First-principles data

When Na2BaFeV2O8 [P-3m1] is calculated with MACE-MPA-0 (machine-learned potential), the atomic volume is 14.5 A^3/atom. Measurements on it find a volume of 13.65 Å³/atom (293 K, diffraction). When In4Bi [No. 12] is calculated with PBEsol, the enthalpy of formation is 0.01 eV per atom. We ran TM on SrMg2Zn2(100) surface [No. 139] (13.3 Å film) (remark: doubtful: it includes the strain energy of another functional's geometry) and found that its surface formation energy is 0.90 J/m2. When Co2Au10In3Sn [No. 8] is calculated with PBEsol, the average DOS within approximately ±0.4 eV of the Fermi level is 0.609 states/eV per atom, the spin polarization near the Fermi level is -42.43 % and the highest spin moment of any atom is 1.371 μB. When Hf2CN(110) surface [No. 129] (9.1 Å film) is calculated with MACE-MPA-0 (machine-learned potential), the surface formation energy is 1.77 J/m2. We ran r2SCAN on ordered Sc4SnSe0.5S2.5 [No. 71] and found that its mean bond length at the S site for 6-fold coordination is 2.698 Å. We ran PBEsol on PbFCl-type NdSeF and found that its a-axis lattice constant is 3.992 Å, its lattice parameter c is 7.029 Å, its crystallographic density D_x is 7.180 g/cm3, its mean nearest-neighbour (NN) spacing is 2.670 Å and its shortest interatomic distance is 2.512 Å. Experimentally, NdSeF (P4/nmm) has a = 4.02 Å (powder XRD). We ran r2SCAN on a hydrogen atom occupying an oxygen lattice site (next to 2 Cu) in Sr2CuO3 [No. 71] (3.7% H) and found that its a-axis lattice constant is 3.512 Å, its lattice constant b is 3.913 Å, its lattice parameter c is 12.63 Å, its mean distance between the dopant and its 2 nearest neighbours is 1.854 Å and its volume change per atom is -0.050 %.